First-principles data

Task: estimate the r2SCAN meta-GGA result for Mg2HfO4 in C2/m.
Answer: maximum zone-centre phonon frequency ω_max of the modelled cell 734.6 cm⁻¹

Task: estimate the HSE06 hybrid DFT result for ordered Mg0.25Zn0.25Hg0.5O in P-1.
Answer: maximum zone-centre phonon frequency ω_max of the modelled cell 653.3 cm⁻¹ and E_mix (ref. MgHgO2 and ZnHgO2, both C2/c) -0.745 meV/atom

Q: What does DFT (PBEsol) give for CdHg3Se4 in Cm?
A: The maximum zone-centre phonon frequency ω_max of the modelled cell is 178.7 cm⁻¹ and the E_mix (ref. CdSe and HgSe, both P63mc) is 2.626 meV/atom.

Task: estimate the SevenNet-l3i5 (machine-learned potential) result for WMo2CoRu in Fmm2.
Answer: maximum zone-centre phonon frequency ω_max of the modelled cell 216.4 cm⁻¹

Q: What does HSE06+D3(BJ) give for NICl in P-1?
A: The maximum zone-centre phonon frequency ω_max of the modelled cell is 2462 cm⁻¹.

Q: What does r2SCAN meta-GGA give for Sr2Al2Si2P5N in P1?
A: The maximum zone-centre phonon frequency ω_max of the modelled cell is 763.3 cm⁻¹.

Task: estimate the EAM (force field) result for Pt4PdAu in P2/m.
Answer: maximum zone-centre phonon frequency ω_max of the modelled cell 176.8 cm⁻¹ and E_mix (ref. Pt2Pd and Pt2Au, both I4/mmm) -3.322 meV/atom

Task: estimate the PET-OMat-S (machine-learned potential) result for AgCuAlIn3 in I2_12_12_1.
Answer: maximum zone-centre phonon frequency ω_max of the modelled cell 200.8 cm⁻¹ and E_mix (ref. AgCuIn4 and AgCuAl4, both P4/mmm) 44.01 meV/atom

Task: estimate the MACE-MPA-0 (machine-learned potential) result for RbNaTiO3 in Cmcm.
Answer: maximum zone-centre phonon frequency ω_max of the modelled cell 765.0 cm⁻¹

Task: estimate the r2SCAN meta-GGA result for HgBe3S2Se2 in Cmm2.
Answer: maximum zone-centre phonon frequency ω_max of the modelled cell 539.6 cm⁻¹

Task: estimate the rev-vdW-DF2 result for ordered Zn0.25Cd0.25Hg0.5Se0.25Te0.75 in Pmm2.
Answer: maximum zone-centre phonon frequency ω_max of the modelled cell 176.8 cm⁻¹

Task: estimate the r2SCAN meta-GGA result for CuCrO2 (copper(I) chromite) in Cmcm (-1.5% uniaxial strain along [100]).
Answer: maximum zone-centre phonon frequency ω_max of the modelled cell 743.6 cm⁻¹, largest local spin magnetic moment μ_spin 2.545 Bohr magnetons, energy relative to the unstrained structure 1.721 meV/atom and uniaxial stress σ (positive in tension) -3.413 GPa
Measurements on CuCrO2 (R-3m) find an ordered moment of 2.8 μB (for Cr, give or take 0.2, the largest moment of an elliptical helix, at 5 K, by neutron diffraction, on a single crystal).